{"compound": "PuY₃Cs₃S₈", "space_group": "R3̄m, rhombohedral", "method": "r²SCAN+rVV10", "3p orbital population per S atom (occupied states)": 4.8, "band center ε_3p − E_VBM of occupied S states [eV]": -1.70}
{"compound": "LaAcS3", "space_group": "Pnma", "method": "r²SCAN+rVV10", "hull distance [meV per atom]": 0.0, "cohesive energy of the solid [eV/atom]": 6.01, "mass density [g/cm^3]": 5.84, "heat of formation with spin-orbit effects included [eV/atom]": -2.552}
{"compound": "Rh₂USi₂", "space_group": "I4/mmm, tetragonal", "method": "DFT (r2SCAN)", "width of the hyperbolic frequency range [eV]": 0.00, "mean imaginary part of the interband dielectric function from 800 to 2500 nm": 37}
{"compound": "La₂SrSe₄", "space_group": "Pnma, orthorhombic", "method": "r²SCAN+rVV10 shifted to the HSE06 gap", "n∞": 2.53, "ion-clamped dielectric constant": 6.41, "n at 589 nm": 2.75, "optical anisotropy Δn in the long-wavelength limit": 0.006, "Δn at 589 nm": 0.026, "direct absorption onset at α = 1 μm⁻¹ [eV]": 2.78}
{"compound": "Rh₅Y₈C₁₂", "space_group": "C2/m, monoclinic", "method": "DFT (r2SCAN)", "modulus of rigidity [GPa]": 62.0, "tensile modulus [GPa]": 158, "Poisson's ratio σ": 0.27, "mass density [g/cm^3]": 6.22, "bulk modulus B [GPa]": 113, "Ranganathan–Ostoja-Starzewski anisotropy index": 0.52}
{"compound": "(C₆H₄O₂)(C₆I₂F₄)", "space_group": "P1̄, triclinic", "method": "r²SCAN+rVV10", "energy separation between the two highest valence bands [eV]": 0.41}
{"compound": "Y2AgAu3", "space_group": "P4mm", "method": "DFT (r2SCAN)", "modulus of rigidity [GPa]": 35.9, "tensile modulus [GPa]": 96.1, "Poisson's ratio σ": 0.34, "mass density [g/cm^3]": 11.6, "bulk modulus B [GPa]": 97.7, "Ranganathan–Ostoja-Starzewski anisotropy index": 1.1}
{"compound": "CoMnAs", "space_group": "P6̄2m, hexagonal", "method": "DFT (r2SCAN)", "remark": "metallic, and in good metals electrons carry most of the heat", "Pugh ratio (K/G)": 2.14, "longitudinal sound velocity vL [km s⁻¹]": 5.23, "transverse elastic wave velocity vt [km s⁻¹]": 2.80, "vm [km s⁻¹]": 3.13, "Debye temp. [K]": 395, "minimum phonon thermal conductivity [W m-1 K-1]": 1.1}
{"compound": "HgCuRa₂O₄", "space_group": "P4/mmm, tetragonal", "method": "DFT (r2SCAN)", "total magnetic moment per atom [μB/atom]": 0.00}
{"compound": "Fe₆ScGe₆", "space_group": "Cmcm, orthorhombic", "method": "DFT (r2SCAN)", "mean atomic volume [Å3/atom]": 13.8, "experiment": "Fe6ScGe6 (P6/mmm): volume 13.66 Å³/atom (diffraction)"}
{"compound": "AuCuY₂O₄", "space_group": "P6̄m2, hexagonal", "method": "DFT (r2SCAN)", "4d orbital population per Y atom (occupied states)": 1.2, "band center ε_4d − E_VBM of occupied Y states [eV]": -3.80, "3d orbital population per Cu atom (occupied states)": 9.6, "band center ε_3d − E_VBM of occupied Cu states [eV]": -0.99, "5d orbital population per Au atom (occupied states)": 9.5, "band center ε_5d − E_VBM of occupied Au states [eV]": -2.50}
{"compound": "PbRu₂Th₂", "space_group": "Cmmm, orthorhombic", "method": "DFT (r2SCAN)", "mean atomic volume [Å3/atom]": 24.0}